GGA-PBEsol predicts that PtK2 [Fm-3m] has a shear modulus (VRH average) of 7.85 GPa, a Young's modulus (Voigt–Reuss–Hill average) of 20.39 GPa, an elastic constant C11 of 30.27 GPa, an elastic constant C12 of 10.15 GPa and an elastic constant C44 of 6.65 GPa.
PET-OMAD-S (machine-learned potential) predicts that AlB2P3 [Imm2] has a shear modulus (VRH average) of 85.46 GPa, a Young's modulus (Voigt–Reuss–Hill average) of 209.6 GPa, a highest Γ-point phonon frequency of the simulation cell of 731.4 cm^-1, a BP–AlP mixing energy (F-43m endmembers as reference) of 162.9 meV atom⁻¹, a polycrystalline Poisson's ratio ν (Hill average) of 0.226 and a calculated Vickers hardness (empirical relation) of 12.90 GPa.
SevenNet-l3i5 (machine-learned potential) predicts that Ti2RuAl [P4/mmm] (on the lattice of Ti2RuCu) has a shear modulus (VRH average) of 31.63 GPa, a Young's modulus (Voigt–Reuss–Hill average) of 89.49 GPa, an elastic constant C11 of 229.1 GPa, an elastic constant C12 of 169.7 GPa, an elastic constant C13 of 157.4 GPa and an elastic constant C33 of 179.3 GPa.
PET-OMAD-S (machine-learned potential) gives YAgSb2 [P4/nmm] a shear modulus (VRH average) of 34.88 GPa, a Young's modulus (Voigt–Reuss–Hill average) of 89.89 GPa, an elastic constant C11 of 120.5 GPa, an elastic constant C12 of 57.52 GPa, an elastic constant C13 of 53.84 GPa and an elastic constant C33 of 80.75 GPa.
GGA-PBEsol predicts that defect chalcopyrite CdAl2Se4 [I-4] has a shear modulus (VRH average) of 20.12 GPa, a Young's modulus (Voigt–Reuss–Hill average) of 51.01 GPa, an elastic constant C11 of 53.65 GPa, an elastic constant C12 of 23.56 GPa, an elastic constant C13 of 30.91 GPa and an elastic constant C33 of 52.27 GPa.
GGA-PBEsol gives zinc-blende GaSb [F-43m] (at 1 GPa) a shear modulus (VRH average) of 32.10 GPa, a Young's modulus (Voigt–Reuss–Hill average) of 80.96 GPa, an elastic constant C11 of 86.21 GPa, an elastic constant C12 of 41.56 GPa and an elastic constant C44 of 40.95 GPa. Experimentally, GaSb (F-43m) at ambient pressure has a shear modulus of 34.2 GPa (isotropic average of measured elastic constants) and a C12 of 40.23 GPa (single crystal, 300 K). Experimentally, GaSb (ZnS type, F-43m) at ambient pressure has a C11 of 88.5 GPa (single crystal, adiabatic). Experimentally, GaSb (cubic, F-43m) at ambient pressure has a C44 of 43.2 GPa. Experimentally, GaSb (sphalerite, F-43m) at ambient pressure has a Young's modulus of 76 GPa.
GGA-PBEsol gives ScAlN2 [R3m] a shear modulus (VRH average) of 56.47 GPa, a Young's modulus (Voigt–Reuss–Hill average) of 152.2 GPa, an elastic constant C11 of 277.0 GPa, an elastic constant C12 of 110.4 GPa and an elastic constant C13 of 98.35 GPa.
PET-MAD-S 1.6 (machine-learned potential) gives W4Al2CN [P-3m1] a shear modulus (VRH average) of 107.9 GPa, a Young's modulus (Voigt–Reuss–Hill average) of 279.4 GPa, an elastic constant C11 of 335.0 GPa, an elastic constant C12 of 174.5 GPa, an elastic constant C13 of 141.1 GPa and an elastic constant C33 of 464.9 GPa.
PET-OMAD-S (machine-learned potential) gives AlInN2 [Cm] a shear modulus (VRH average) of 74.38 GPa, a Young's modulus (Voigt–Reuss–Hill average) of 193.3 GPa, a highest Γ-point phonon frequency of the simulation cell of 695.5 cm^-1, an InN–AlN mixing energy (P63mc endmembers as reference) of 67.66 meV atom⁻¹, a polycrystalline Poisson's ratio ν (Hill average) of 0.299 and a calculated Vickers hardness (empirical relation) of 11.23 GPa.
LDA predicts that SnGeSi4 [I-4m2] has a shear modulus (VRH average) of 55.43 GPa, a Young's modulus (Voigt–Reuss–Hill average) of 135.6 GPa, an elastic constant C11 of 163.6 GPa, an elastic constant C12 of 27.65 GPa and an elastic constant C13 of 53.57 GPa.
PET-OMAD-S (machine-learned potential) predicts that KNbS2 [P63/mmc] has a shear modulus (VRH average) of 40.29 GPa, a Young's modulus (Voigt–Reuss–Hill average) of 102.5 GPa, an elastic constant C11 of 121.6 GPa, an elastic constant C12 of 60.73 GPa, an elastic constant C13 of 37.08 GPa and an elastic constant C33 of 160.2 GPa.
GFN1-xTB (tight binding) predicts that Al4SbAs3 [I-42m] has a shear modulus (VRH average) of 24.59 GPa, a Young's modulus (Voigt–Reuss–Hill average) of 65.90 GPa, an elastic constant C11 of 89.46 GPa, an elastic constant C12 of 58.29 GPa, an elastic constant C13 of 58.34 GPa and an elastic constant C33 of 88.64 GPa.
MACE-MPA-0 (machine-learned potential) predicts that VMoCSi [P3m1] has a shear modulus (VRH average) of 73.88 GPa, a Young's modulus (Voigt–Reuss–Hill average) of 194.4 GPa, an elastic constant C11 of 278.3 GPa, an elastic constant C12 of 129.2 GPa, an elastic constant C13 of 126.6 GPa and an elastic constant C33 of 260.7 GPa.
GGA-PBEsol predicts that Ga3PSb2 [Imm2] has a shear modulus (VRH average) of 36.67 GPa, a Young's modulus (Voigt–Reuss–Hill average) of 91.53 GPa, a polycrystalline Poisson's ratio ν (Hill average) of 0.248, a calculated Vickers hardness (empirical relation) of 5.537 GPa, a polycrystalline longitudinal elastic wave velocity v_l of 4.557 km/s and a v_t (polycrystal) of 2.638 km/s.
PET-OMAD-S (machine-learned potential) gives w-BN [P63mc] (at 16 GPa) a shear modulus (VRH average) of 375.9 GPa, a Young's modulus (Voigt–Reuss–Hill average) of 875.3 GPa, an elastic constant C11 of 967.6 GPa, an elastic constant C12 of 223.4 GPa, an elastic constant C13 of 93.26 GPa and an elastic constant C33 of 1157 GPa. Measurements on BN (cubic, F-43m) at ambient pressure find a shear modulus of 409 GPa. Measurements on BN (hexagonal, P63/mmc) at ambient pressure find a Young's modulus of 35 GPa (ceramic, hot-pressed, perpendicular to pressing direction).
GGA-PBEsol predicts that CdZn3O4 [P-43m] has a shear modulus (VRH average) of 30.15 GPa, a Young's modulus (Voigt–Reuss–Hill average) of 84.20 GPa, an elastic constant C11 of 155.7 GPa, an elastic constant C12 of 125.2 GPa and an elastic constant C44 of 47.43 GPa.
PET-OMAD-S (machine-learned potential) gives In2SbP [P-4m2] a shear modulus (VRH average) of 23.15 GPa, a Young's modulus (Voigt–Reuss–Hill average) of 60.34 GPa, a highest Γ-point phonon frequency of the simulation cell of 285.5 cm^-1, an InP–InSb mixing energy (F-43m endmembers as reference) of 42.96 meV atom⁻¹, a polycrystalline Poisson's ratio ν (Hill average) of 0.303 and a polycrystalline longitudinal elastic wave velocity v_l of 3.916 km/s.
PET-OMAD-S (machine-learned potential) gives Ti [P6/mmm] (at 3 GPa) a shear modulus (VRH average) of 56.18 GPa, a Young's modulus (Voigt–Reuss–Hill average) of 146.1 GPa, an elastic constant C11 of 213.5 GPa, an elastic constant C12 of 91.06 GPa, an elastic constant C13 of 64.98 GPa and an elastic constant C33 of 227.8 GPa. Experiment gives Ti (P6/mmm) at ambient pressure a shear modulus of 60 GPa (polycrystal, resonant ultrasound), a Young's modulus of 152 GPa (polycrystal, resonant ultrasound), a C11 of 178.9 GPa (300 K, measured polycrystal stiffness), a C12 of 90.2 GPa (300 K, measured polycrystal stiffness), a C13 of 60.8 GPa (300 K, measured polycrystal stiffness) and a C33 of 228.4 GPa (300 K, measured polycrystal stiffness).
GGA-PBEsol predicts that TaP [I41md] has a shear modulus (VRH average) of 125.3 GPa, a Young's modulus (Voigt–Reuss–Hill average) of 315.9 GPa, an elastic constant C11 of 375.3 GPa, an elastic constant C12 of 181.0 GPa, an elastic constant C13 of 144.6 GPa and an elastic constant C33 of 307.3 GPa.
GGA-PBEsol gives K4Mg4SbP3 [I4mm] a shear modulus (VRH average) of 18.70 GPa, a Young's modulus (Voigt–Reuss–Hill average) of 46.01 GPa, a highest Γ-point phonon frequency of the simulation cell of 333.0 cm^-1, a KMgSb–KMgP mixing energy (P4/nmm endmembers as reference) of 18.07 meV atom⁻¹, a polycrystalline Poisson's ratio ν (Hill average) of 0.230 and a polycrystalline longitudinal elastic wave velocity v_l of 4.658 km/s.
vdW-DF-C09 gives CdAg2S2 [P-3m1] a shear modulus (VRH average) of 11.14 GPa, a Young's modulus (Voigt–Reuss–Hill average) of 32.08 GPa, an elastic constant C11 of 100.2 GPa, an elastic constant C12 of 97.26 GPa, an elastic constant C13 of 75.32 GPa and an elastic constant C33 of 111.3 GPa.
GGA-PBEsol gives wurtzite CdTe [P63mc] (at 4.5 GPa) a shear modulus (VRH average) of 10.61 GPa, a Young's modulus (Voigt–Reuss–Hill average) of 30.11 GPa, an elastic constant C11 of 75.79 GPa, an elastic constant C12 of 57.38 GPa and an elastic constant C13 of 49.73 GPa. In the lab, CdTe (F-43m) at ambient pressure shows a shear modulus of 14.2 GPa and a Young's modulus of 36.5 GPa (polycrystal, 298 K, hot-pressed).
GGA-PBE predicts that rock salt BaS has a shear modulus (VRH average) of 24.48 GPa, a Young's modulus (Voigt–Reuss–Hill average) of 61.48 GPa, an elastic constant C11 of 90.28 GPa, an elastic constant C12 of 17.81 GPa, an elastic constant C44 of 18.74 GPa and a polycrystalline Poisson's ratio ν (Hill average) of 0.256.
PET-OMAD-S (machine-learned potential) gives AuGa2 [Fm-3m] a shear modulus (VRH average) of 11.71 GPa, a Young's modulus (Voigt–Reuss–Hill average) of 33.59 GPa, an elastic constant C11 of 92.97 GPa, an elastic constant C12 of 80.07 GPa, an elastic constant C44 of 17.45 GPa and a polycrystalline Poisson's ratio ν (Hill average) of 0.434.